Calculated properties

KCr3As3 (P21/m) by r²SCAN+rVV10 => E$_f$ -0.29 eV per atom
LiMnAs (P4/nmm, #129) by HSE06 => net spin moment 0.00 μB/atom
Pd$_4$SnSb$_{12}$ (Im-3, #204) by r2SCAN => E$_f$ -0.17 eV per atom
BaSrO$_2$ (P6$_3$/mmc, #194) by r2SCAN => r2SCAN electronic dielectric constant 3.91
GdBi3O4Cl4 (Pmm2) by r²SCAN+rVV10 => maximum on-site magnetic moment 6.88 μB, saturation magnetization 0.00 T, energy change from FM to the most stable non-FM ordering -1 meV per magnetic atom
NiF$_3$ (C2/c, #15) by r²SCAN+U => current spin polarization along the optimal direction 0.0 %, largest altermagnetic band splitting 0.00 eV, average altermagnetic spin splitting 0.000 eV, E(lowest non-altermagnetic order) − E(lowest altermagnetic order) -433.4 meV per magnetic atom
CsMnTe$_2$ (I-4m2, #119) by r2SCAN => maximum on-site magnetic moment 4.18 μB, saturation magnetization 0.31 T, modulus of the electron spin polarization P(E$_F$) 100 %, energy change from FM to the most stable non-FM ordering 26 meV per magnetic atom
orthorhombic Bi$_2$Se$_3$ (Pnma, #62) by HSE06 => calculated VBM–CBM gap 1.53 eV; vs expt.: Bi2Se3 (tetradymite, R-3m): band gap = 0.27 eV (298 K)
Li$_2$ZnMnF$_6$ (R-3, #148) by r²SCAN+U => volume change upon lithium uptake relative to the lithium-free structure 19.2 %, average voltage for full Li extraction 4.27 V, average lithium binding energy E$_b$ 4.27 eV per atom, ΔE vs. competing phases (all Li extracted) -90 meV atom⁻¹, energy relative to competing phases after complete removal of lithium -90 meV atom⁻¹
GaAlAs$_2$ (R3m, #160) by r²SCANh => calculated VBM–CBM gap 2.00 eV
Cs$_4$CaMg$_3$F$_{12}$ (R-3m, #166) by r2SCAN => net spin moment 0.00 μB/atom
BaVS$_3$ (C2/c, #15) by r2SCAN => ρ$_{calc}$ 4.05 g cm⁻³, atomisation energy per atom 4.64 eV per atom; vs expt.: BaVS3 (hexagonal, P63/mmc): density = 4.28 g/cm³ (X-ray diffraction)
TaI$_3$Br (Pm, #6) by HSE06 with spin-orbit coupling => HSE06 band-gap energy (SOC included) 1.20 eV, HSE06 spin splitting at the valence band maximum 31 meV, HSE06 Rashba coefficient α$_R$ at the VBM 0.62 eV Å, HSE06 VB-edge uniaxial spin fraction 94 %, HSE06 overall share of valence-band-edge spins along a single axis 91 %, HSE06 spin-splitting energy ΔE at the CBM 0.000 meV
antifluorite Li$_2$S by HSE06 => calculated direct band gap 5.35 eV
Fe$_4$NbO$_8$ (Cc, #9) by r²SCAN+U (remark: the magnetic order is undecided) => maximum on-site magnetic moment 3.93 μB, saturation magnetization 0.08 T, energy change from FM to the most stable non-FM ordering -56 meV per magnetic atom
ZrNiBe (Pnma, #62) by r2SCAN => shear modulus of elasticity 63 GPa, Young's modulus E 164 GPa
Eu$_3$In$_2$C$_2$ (I4/mmm, #139) by r2SCAN => net spin moment 3.16 μB/atom
Co2PtCl6 (#164) by r²SCAN+U => cell volume per atom 22.7 Å^3/atom
Ba$_3$Mn$_4$Ni$_2$P$_6$ (P-3m1, #164) by r2SCAN => E$_f$ -0.84 eV per atom
LiBa3Cu2P3 (P-62m) by r²SCAN+rVV10 => ρ$_{calc}$ 5.00 g cm⁻³, decomposition energy (negative if stable) 19 meV atom⁻¹, atomisation energy per atom 3.97 eV per atom
beta-Ag2Te (P21/c), no spin by r²SCAN+rVV10 => E$_f$ -0.04 eV per atom; vs expt.: Ag2Te (P21/c): formation enthalpy = -37.3 kJ/mol
Li$_2$BaTe$_2$ (I4/mmm, #139) by r²SCAN+rVV10 => E$_f$ -1.52 eV per atom
Ba2LaTaO6 (C2/m) by r²SCANh => net spin moment 0.00 μB/atom
diamond cubic Si (Fd-3m) by PBE => E$_f$ 0.00 eV per atom